Calculated properties

Calculations on the point defect Ce_Ta in ditantalum pentoxide (Ta2O5) (space group Pmmn, no. 59) (12.5% Ce doping) with DFT (PBEsol) (remark: doubtful: the moment doesn't fit the electron count, so bands are partly filled on this k-mesh) yield a total spin moment ms of the cell of 0.625 μ_B and a max. atomic spin moment ms of 0.075 μ_B.
With DFT (r2SCAN), we obtain for a neutral Y interstitial in La2Y2O (space group P4/mmm) (30-atom cell) a D(E) averaged from about 0.4 eV below to about 0.4 eV above EF of 0.917 states/eV per atom.
Calculations on RuIr4 (space group I4/m, no. 87) with DFT (r2SCAN) yield a calculated electronic band gap of 0.00 eV.
With HISS+SOC, we obtain for the Al2BAs3 (100) surface (space group Imm2, no. 44) (slab thickness = 11.2 Å) a calculated electronic band gap of 1.75 eV.
With DFT (r2SCAN), we obtain for the (010) surface of Al2GaP2As (space group Imm2) (3.9 Å film) a calculated electronic band gap of 2.32 eV.
Calculations on the point defect P_S (5-fold site) in RbAlS2 (space group Ama2, no. 40) (site fraction 1/16) with DFT (LDA) yield a total spin moment ms of the cell of 1.002 μ_B and a max. atomic spin moment ms of 0.292 μ_B.
With DFT (r2SCAN), we obtain for a neutral Pt-on-Y antisite in YRhPtSi2 (space group P4/nmm) (40-atom cell) an average outward movement of the atoms coordinating the defect site of -0.029 Å and a maximum displacement of a host atom from its unrelaxed position of 0.160 Å.
With TM, we obtain for Sc4CS3 (space group Cmmm) a D(E) averaged from about 0.4 eV below to about 0.4 eV above EF of 0.324 states/eV per atom.
Calculations on a slab cut parallel to the (0001) plane of Co3Pd (ca. 8 Å thick, outermost palladium exchanged for tungsten) with DFT (LDA) yield a work function Φ of 5.42 eV.
Calculations on the BaAuBiSe3 (010) surface (space group P21/m, no. 11) (slab thickness = 8.5 Å) with hybrid DFT (HSE06) (remark: doubtful: the cells may differ in a second way, such as a distortion that only some of them made, so their differences needn't come from the stated change) yield a calculated electronic band gap of 1.91 eV.
Calculations on Sc3Ru2Ga (space group P4/mmm, no. 123) with N12 yield a calculated electronic band gap of 0.00 eV.
Calculations on inverse perovskite Ba3PbO with SevenNet-0 (machine-learned potential) yield a volume per atom of 34.3 Å³ per atom. Experimentally, it has a volume of 32.54 Å³/atom (diffraction).
Calculations on the point defect Si_N (next to 3 Ga and 1 In) in InGa3N2As2 (space group R3m, no. 160) (site fraction 1/8) with r2SCAN+rVV10 (remark: doubtful) yield a substitution energy E_sub of 0.07 eV.
With hybrid DFT (HSE06), we obtain for the Mn2AlSi (110) surface (space group P4/mmm, no. 123) (slab thickness = 8.1 Å) (remark: doubtful) a work function Φ of 4.55 eV.
Calculations on the WC-type ruthenium monoboride (11-20) surface (slab thickness = 8.5 Å) with WC yield a D(E) averaged from about 0.2 eV below to about 0.2 eV above EF of 0.481 states/eV per atom.
Calculations on the AuAsO3 (100) surface (space group C2/m, no. 12) (slab thickness = 4.8 Å) with hybrid DFT (HSE06) (remark: doubtful: it includes the strain energy of another functional's geometry) yield an E_surf of 0.29 J m-2.
Calculations on a slab cut parallel to the (0001) plane of Ti6Al2O (thickness ≈ 9 Å, indices referred to the ordered cell, Hf substituted for the outermost Ti) with PBEsol+DMFT yield a largest local d moment surviving at long times in the paramagnet of 0.194 μ_B, a max. instantaneous d moment of 1.642 μ_B and a quasiparticle mass renormalisation of 1.097.
With PET-OMAD-S (machine-learned potential), we obtain for the CaPdAgZn (11-20) surface (space group R3m, no. 160) (slab thickness = 4.4 Å) an E_surf of 0.96 J m-2.
With DFT (PBEsol), we obtain for the point defect V_Al^{×} in YAu6Al (space group C2/m, no. 12) (32-atom supercell) a D(E) averaged from about 0.4 eV below to about 0.4 eV above EF of 0.350 states/eV per atom.
With hybrid DFT (HSE06), we obtain for the point defect In_Sc^{×} (site 2 of 2) in Sc2In3GaN6 (space group Pm, no. 6) (24-site supercell, all Δμ = 0 relative to the elemental phases) (remark: doubtful: it includes the strain energy of another functional's geometry) a formation enthalpy of 4.64 eV.
Calculations on Sb substituting for Zn (site 1 of 2) in CdZn3Se4 (space group P-4m2) (4.17% Sb) with hybrid DFT (HSE06) (remark: doubtful) yield a calculated widest band gap in the vicinity of the Fermi level of 1.642 eV and a total spin moment ms of the cell of 1 μ_B. When CdZn3Se4 (alloy, F-43m) is measured, the band gap is 2.46 eV (film, 15 K, photoluminescence).
Calculations on the RuGa2 (001) surface (space group Fddd, no. 70) (slab thickness = 13.0 Å) with hybrid DFT (HSE06) yield a calculated electronic band gap of 0.00 eV. In the lab, bulk RuGa2 (Fddd) shows an optical gap of 0.85 eV (298 K).
With DFT (PBEsol), we obtain for Sr2Mg2ZnAu3Ga4 (space group Cm, no. 8) a formation enthalpy of -0.54 eV atom⁻¹.
With HSE12s, we obtain for Ga8Ge (space group C2/m, no. 12) a D(E) averaged from about 0.4 eV below to about 0.4 eV above EF of 0.359 states/eV per atom.
Calculations on the point defect N_P in chalcopyrite cadmium germanium diphosphide (space group I-42d, no. 122) (site fraction 1/16) with DFT (PBEsol) yield a substitution energy E_sub of 0.87 eV.
With PBEsol+DMFT, we obtain for the point defect Mg_Ag in Ag3VS3Se (space group R3m, no. 160) (site fraction 1/12) a largest local d moment surviving at long times in the paramagnet of 1.161 μ_B and a max. instantaneous d moment of 1.952 μ_B.
Calculations on the point defect V_Co^{×} (site 1 of 5) in Co5NiAg2 (space group Cm, no. 8) (24-atom supercell) with HSE03 yield a D(E) averaged from about 0.4 eV below to about 0.4 eV above EF of 0.321 states/eV per atom, a spin polarization around the Fermi energy of -30.66 %, a total spin moment ms of the cell of 30.2 μ_B and a max. atomic spin moment ms of 2.153 μ_B.
With TASK, we obtain for ZrIrGa2 (space group Cmcm, no. 63) a D(E) averaged from about 0.4 eV below to about 0.4 eV above EF of 0.367 states/eV per atom.
With r2SCAN+D3(BJ)-ATM, we obtain for the point defect N_O (2-fold site) in BaVO3Cl (space group Pnma, no. 62) (site fraction 1/24) (remark: doubtful: it includes the strain energy of another functional's geometry) a substitution energy E_sub of 5.04 eV.
Calculations on the point defect Pd_Mg^{×} in MgPt4PdSb (space group P4/mmm, no. 123) (28-atom supercell) with DFT (r2SCAN) yield a D(E) averaged from about 0.4 eV below to about 0.4 eV above EF of 0.505 states/eV per atom.
Calculations on InAlGaP2As (space group C2, no. 5) with SOGGA yield a volume per atom of 22.5 Å³ per atom.
With DFT (PBEsol), we obtain for trivanadium tetrasulfide (V3S4) (space group P63/m, no. 176) a volume per atom of 15.9 Å³ per atom. When it is measured, the volume is 16.89 Å³/atom (100 K, diffraction).